1. Sr3ZrHf2O9 in P4/mmm: PBE (remark: doubtful: it includes the strain energy of another functional's geometry) formation energy from the elements -3.34 eV atom⁻¹
2. MgAl2ZrO6 in Pmma, No. 51, Pmma chemical order, 33% hetero-pairs: PBEsol formation energy from the elements -3.07 eV atom⁻¹
3. AlSbTe3 in R3m, No. 160: r2SCAN+rVV10 (remark: doubtful: it includes the strain energy of another functional's geometry) formation energy from the elements -0.27 eV atom⁻¹
4. wurtzite GaP: PBEsol formation energy from the elements -0.40 eV atom⁻¹; vs measured: GaP (sphalerite, F-43m): formation enthalpy = -24.4 kcal/mol (298 K, dissociation pressure)
5. GeSi5N8 in F-43m, No. 216: PBEsol formation energy from the elements -1.04 eV atom⁻¹
6. Pb2TeSe in Pmc21, No. 26: PET-OMAD-S (machine-learned potential) (remark: doubtful: it includes the strain energy of another functional's geometry) formation energy from the elements -0.40 eV atom⁻¹
7. xenotime-type LaPO4: PBEsol formation energy from the elements -3.12 eV atom⁻¹; vs measured: LaPO4 (P21/c): formation enthalpy = -1994 kJ/mol (powder, 298 K, oxide melt solution calorimetry)
8. Zn4Ga7Al in Amm2, No. 38: LDA (remark: doubtful: it includes the strain energy of another functional's geometry) formation energy from the elements 0.02 eV atom⁻¹
9. Sc2Ga2AlN5 in I-4m2, No. 119: PBE formation energy from the elements -1.08 eV atom⁻¹
10. ZrNiSi2 in P4mm, No. 99: PET-OMat-S (machine-learned potential) formation energy from the elements -0.53 eV atom⁻¹
11. TaRhTe4, freestanding sheet: PET-OMat-S (machine-learned potential) formation energy from the elements -0.42 eV atom⁻¹
12. Sn5Ge3O8 in P4mm, No. 99, P4mm chemical order, 17% hetero-pairs: SevenNet-l3i5 (machine-learned potential) (remark: doubtful: it includes the strain energy of another functional's geometry) formation energy from the elements -1.17 eV atom⁻¹
13. CsAlSTe in Pmm2, No. 25: TPSS (remark: doubtful: it includes the strain energy of another functional's geometry) formation energy from the elements -0.85 eV atom⁻¹
14. Sc5YN6 in C2/m, No. 12: r²SCAN (remark: doubtful: it includes the strain energy of another functional's geometry) formation energy from the elements -2.14 eV atom⁻¹
15. BaAg3Ga4 in P4/mmm, No. 123: LDA (remark: doubtful: it includes the strain energy of another functional's geometry) formation energy from the elements -0.17 eV atom⁻¹
16. CdHgZn2S4 in Cm, No. 8: r²SCAN formation energy from the elements -0.70 eV atom⁻¹